[HSE06+D3(BJ)] CN6O (space group Pnma), at a pressure of 8 GPa: calculated smallest direct gap = 4.636 eV
[DD-RSH-CAM] Cd2HgSSe3Zn (space group Cm): calculated electronic band gap = 1.55 eV
[DFT (r2SCAN)] AsB2Sb (space group R3m): mass per unit volume = 5.700 g/cm^3, nearest-neighbor distance averaged over all atoms = 2.130 Å, cell length a = 3.556 Å, c-axis lattice parameter = 34.84 Å, average As-site bond length (4 nearest neighbors) = 2.135 Å
[rVV10] ordered Zr0.5Ti0.5Te2 (space group P2/m), -1.2% (100) biaxial strain: volume = 29.2 A^3/atom
[DFT (PBEsol)] YZrInGa intermetallic (space group P4mm): volume = 21.4 A^3/atom
[PET-OMat-S (machine-learned potential)] Na2Li2ZrO4 (sodium lithium zirconium oxide) (space group C2/m): bulk modulus B_0 = 71 GPa
[DFT-LDA] Ti3Au2Ga intermetallic (space group P4/mmm): electronic DOS in a window of about ±0.2 eV centered on the Fermi energy = 1.023 states/eV per atom
[DFT (r2SCAN)] Ca4Au2BiP (calcium gold bismuth phosphide) (space group P2/m): average Bi-site bond length (6 nearest neighbors) = 3.243 Å
[DFT (r2SCAN)] Mn3FeAl4 intermetallic (space group P4/mmm), +3% (110) biaxial strain (remark: doubtful: the cell isn't fully relaxed): volume = 13.3 A^3/atom
[DFT-LDA] NbRuAs (space group F-43m): enthalpy of formation = -0.49 eV per atom
[DFT (PBEsol)] YPd3P (yttrium palladium phosphide) (space group I4mm): mass per unit volume = 8.661 g/cm^3, nearest-neighbor distance averaged over all atoms = 2.430 Å, cell length a = 3.957 Å, c-axis lattice parameter = 10.76 Å, mean distance between the Pd site and its first-shell neighbors = 2.326 Å
[DFT-LDA] Ca2V2O7 (calcium vanadium oxide) (space group P-1), +2% (001) biaxial strain: calculated electronic band gap = 2.74 eV; vs experiment: unstrained Ca2V2O7 (P-1): band gap 2.67 eV (powder, UV-visible absorption edge)
[DFT (r2SCAN)] AtH4N (space group Imm2): calculated electronic band gap = 3.44 eV
[hybrid DFT (HSE06)] GaTaSe4 (gallium tantalum selenide) (space group P2/c): minimum optical phonon frequency ω_min at the Γ point (imaginary modes negative) = -74.84 cm-1
[PET-OMat-S (machine-learned potential)] ordered Ga0.5Al0.5N (space group Pmn2_1), -4.5% (001) biaxial strain: strain energy = 66.50 meV per atom, mean in-plane stress (negative in compression) = -22.69 GPa
[DFT (PBEsol)] LaCuMnGe2 (lanthanum copper manganese germanide) (space group I-4m2): minimum optical phonon frequency ω_min at the Γ point (imaginary modes negative) = 90.07 cm-1
[M06-HF] CdAs2 (cadmium arsenide) (space group I4_122): calculated electronic band gap = 5.37 eV; vs experiment: band gap 1.0 eV (298 K)
[DFT (PBEsol)] NaFeS3 (sodium iron sulfide) (space group R-3): minimum optical phonon frequency ω_min at the Γ point (imaginary modes negative) = 56.43 cm-1
[DFT (r2SCAN)] RbVI6 (rubidium vanadium iodide) (space group C2/m) (remark: doubtful: it relaxed to a cell whose proportions differ from the given one's by over 8%): enthalpy of formation = -0.86 eV per atom
[DD-PBE0] ClEuF (space group P4/nmm): calculated electronic band gap = 3.25 eV
[DFT (r2SCAN)] Al5Bi3GaP3 (space group Pmm2) (remark: without LO-TO splitting): top zone-centre optical mode = 412 cm-1
[MACE-MPA-0 (machine-learned potential)] Y6AlSnC2 (yttrium aluminum tin carbide) (space group Fm-3m): isotropic shear modulus μ (Hill approximation) = 61.51 GPa, Young's modulus (Voigt–Reuss–Hill average) = 147.0 GPa, C11 = 161.4 GPa, C12 = 39.67 GPa, C44 = 61.94 GPa, Poisson's ratio (Voigt–Reuss–Hill average) = 0.195
[hybrid DFT (HSE06)] Zr2VB4 (zirconium vanadium boride) (space group Immm), under biaxial strain of +2.4% in the (001) plane, other dimensions fixed: calculated electronic band gap = 0.00 eV
[hybrid DFT (HSE06)] ScIrGa2 intermetallic (space group Cmcm): enthalpy of formation = -0.85 eV per atom